Mn2Ir5Rh5 (Pmmm), 1 + 1 superlattice by GGA-PBEsol -> magnetic moment 0.31 μB/atom
InGaAl2Sb2As2 (P2), 1 + 1 superlattice by OFR2 (remark: doubtful: it includes the strain energy of another functional's geometry) -> formation energy 0.00 eV/atom
Ag2CuNiIn4 (P-6m2), 1 + 1 superlattice by HSE (remark: doubtful: the k-mesh, or the interpolation on it, may be too coarse) -> density of states within about 0.4 eV of the Fermi level 0.312 states/eV per atom
RbScSeS (Pm), 3 + 3 superlattice by PET-OMAD-S (machine-learned potential) -> formation energy -1.68 eV/atom
HfBiTe, 2D form, two layers, turned 180°, Te over Hf by SG4 (remark: doubtful) -> work function 4.54 eV
D019 Ni3Sn by DFT-LDA -> volume 12.0 Å³/atom [experiment: volume 12.89 Å³/atom (diffraction)]
FrZnAs (P-6m2) by r²SCAN -> formation energy -0.51 eV/atom
L12 Ni3Mn (Pm-3m) by GGA-PBEsol -> density 8.913 g/cm³, mean distance to the nearest neighbour 2.478 Å, lattice constant a 3.504 Å, mean distance from Mn to its 12 nearest neighbours 2.478 Å [experiment: a = 3.59 Å (295 K)]
Heusler MnCo2Si (Fm-3m) by r²SCAN -> volume 10.9 Å³/atom [experiment: volume 11.09 Å³/atom (diffraction)]
PdPtTe2 (P-3m1), 1 + 1 superlattice by PBEsol+SOC -> density of states within about 0.4 eV of the Fermi level 0.533 states/eV per atom
SnGeO4 (Pmma), 2 + 2 superlattice by GGA-PBEsol -> density 5.797 g/cm³, mean distance to the nearest neighbour 1.930 Å, lattice constant a 3.867 Å, lattice constant b 3.877 Å, lattice constant c 9.757 Å, mean distance from Sn to its 6 nearest neighbours 2.046 Å
1T-VSeS (P3m1), 1 + 1 superlattice by PBEsol+DMFT -> largest lasting moment of a d shell in the paramagnet 0.485 μB, largest instantaneous moment of a d shell 1.877 μB, mass enhancement of the quasiparticles 1.459
Na2NiCuAs2 (P-6m2) by AM05 -> density of states within about 0.4 eV of the Fermi level 0.601 states/eV per atom
Zr4Mn3Rh (P4/mmm) by DFT-LDA (remark: doubtful: the result may owe much to the strain of another method's geometry) -> magnetic moment 0.24 μB/atom
AlGaSnBi2 (P4/mmm), 2 + 2 superlattice by r²SCAN (remark: doubtful: it relaxed to a cell whose proportions differ from the given one's by over 8%) -> computed band gap 0.00 eV
GeAsSe (C2/m) by r²SCAN+D3(BJ) -> density 5.053 g/cm³, mean distance to the nearest neighbour 2.410 Å, lattice constant a 11.49 Å, lattice constant b 3.840 Å, lattice constant c 6.764 Å, β of the conventional cell 93.78 ° [experiment: GeAsSe (orthorhombic): density 5.03 g/cm³ (calculated from X-ray cell)]
SrInSnH (P3m1) by GGA-PBEsol -> hole mass (harmonic mean over directions) 0.090 m_e
YZrCoNiAl (Pmm2), 1 + 1 superlattice by HSE -> computed band gap 0.00 eV
NiAs-type IrSn (P6_3/mmc) by GGA-PBEsol -> density of states within about 0.4 eV of the Fermi level 0.449 states/eV per atom
Zr3Pt2Ni (P21/m) by SevenNet-l3i5 (machine-learned potential) -> formation energy -0.87 eV/atom
alpha-ThSi2-type calcium disilicide by optB86b-vdW -> density of states within about 0.4 eV of the Fermi level 0.275 states/eV per atom
BaSrCd2Sb4 (P4mm), 1 + 1 superlattice by SG4 -> volume 29.2 Å³/atom
PtGeSe (P2_13) by HSE -> formation energy -0.67 eV/atom
Nb4Te4SeS (P2/m), 2 + 2 superlattice by r²SCAN -> density of states within about 0.4 eV of the Fermi level 0.349 states/eV per atom
Ga2AsP (Pca2_1), 2 + 2 superlattice by r²SCAN -> computed band gap 1.39 eV [experiment: Ga2AsP (alloy, F-43m): band gap 2.0 eV (300 K)]
LaRuGe (P4/nmm) by MACE-MPA-0 (machine-learned potential) -> elastic constant C44 25.73 GPa, Poisson's ratio (Hill average) 0.226, longitudinal speed of sound in a polycrystal 3.832 km/s, transverse speed of sound in a polycrystal 2.280 km/s, elastic Debye temperature 266.5 K
CsAgCdSe2 (I-4m2) by MACE-MPA-0+D3(BJ) (machine-learned potential) -> volume 28.5 Å³/atom
AlGaSSe2 (Pmm2), 2 + 2 superlattice by GGA-PBEsol -> formation energy -0.71 eV/atom
β-molybdenum digermanide by GGA-PBEsol -> formation energy -0.24 eV/atom
Ru2BC (P-6m2), 3 + 3 superlattice by MACE-MPA-0 (machine-learned potential) -> formation energy 0.10 eV/atom
MoPt2 (I4/mmm) by optB88-vdW -> volume 15.6 Å³/atom [experiment: MoPt2 (Immm): volume 15.06 Å³/atom (diffraction)]
CsKNbVN4 (Pmm2), 2 + 2 superlattice by HSE -> mean distance from Nb to its 4 nearest neighbours 1.907 Å